Calculated properties

At the r2SCAN meta-GGA level, Ba2FeNbO6 (BFN) [P4/mmm, #123] (+2.4% uniaxial strain along [001]) (remark: not the ground state) shows a net magnetic moment of 0.47 μB per atom.

As measured, Fe0.75Rh0.25 (alloy) has a saturation moment per atom of 2.39 μB (0 K). At the WC level, RhFe3 [Fm-3m, #225] shows a net magnetic moment of 2.22 μB per atom.

According to HSE06 hybrid DFT, Cr3KO8 [C2/m, #12] has a net magnetic moment of 0.25 μB per atom.

According to r2SCAN meta-GGA, ordered CoSi0.5Ge0.5 [P4/mmm, #123] (-1% uniaxial strain along [110]) has a net magnetic moment of 0.47 μB per atom.

According to PBE+U, AlFeBi2O6 [C2/m, #12] (at 4 GPa) (remark: doubtful: the result may owe much to the strain of another method's geometry) has a net magnetic moment of 0.50 μB per atom.

Experimentally, Fe0.8Ni0.2 (alloy) at ambient pressure has a saturation moment per atom of 2.22 μB. According to DFT (PBEsol), NiFe4 [R-3m, #166] (at 4.5 GPa) has a net magnetic moment of 1.28 μB per atom.

At the rSCAN level, MnFePd6 [P4/mmm] shows a net magnetic moment of 1.15 μB per atom.

At the DFT-LDA level, Zr3Co3Ge2Si [P-62m] (remark: doubtful) shows a net magnetic moment of 0.00 μB per atom.

At the r2SCAN meta-GGA level, VKAg2F6 [Fm-3m, #225] shows a net magnetic moment of 0.18 μB per atom.

According to DFT (PBEsol), Fe2CoNi [Cmmm] has a net magnetic moment of 1.83 μB per atom.

According to PBE+U, VLi3P2O8 [C2/m, #12] has a net magnetic moment of 0.14 μB per atom.

At the AM05 level, D03 GaFe3 [Fm-3m, #225] shows a net magnetic moment of 1.48 μB per atom.

In the lab, NiMnY2O6 (P21/c) shows a saturation moment per atom of 0.485 μB (polycrystal, magnetisation at 5 K and 5 T). According to HSE06 hybrid DFT, NiMnY2O6 [P-6m2, #187] has a net magnetic moment of 0.46 μB per atom.

According to DFT (PBEsol), NbRuSr2O6 [I4/m, #87] (+1.6% biaxial strain in the (001) plane, other dimensions held) has a net magnetic moment of 0.10 μB per atom.

According to DFT-LDA, AlAgPtMn [F-43m, #216] has a net magnetic moment of 0.91 μB per atom.

Experimentally, PdCo (alloy, Fm-3m) has a saturation moment per atom of 1.165 μB (magnetic induction). At the LDA (VWN) level, PdCo [P4/mmm, #123] shows a net magnetic moment of 1.10 μB per atom.

According to DFT (PBE), MoNiSi [F-43m] has a net magnetic moment of 0.50 μB per atom.

At the r2SCAN meta-GGA level, HfTi2BaO6 [R32, #155] shows a net magnetic moment of 0.19 μB per atom.

At the PW91 level, AlCo4Ge [P-6m2, #187] shows a net magnetic moment of 0.50 μB per atom.

According to DFT-LDA, Co3Fe [Cmmm, #65] (+1.2% biaxial strain in the (001) plane) has a net magnetic moment of 1.40 μB per atom.

At the DFT (PBEsol) level, MgDy [Pm-3m] shows a net magnetic moment of 2.42 μB per atom.

According to PBE+U, Cr3NaF10 [Fdd2, #43] has a net magnetic moment of 0.21 μB per atom.

At the DFT (PBEsol) level, AgCuCoGe [F-43m] (at 10 GPa) (remark: doubtful) shows a net magnetic moment of 0.11 μB per atom.

According to DFT (PBE), ReMoS2Se2 [P-6m2, #187] has a net magnetic moment of 0.08 μB per atom.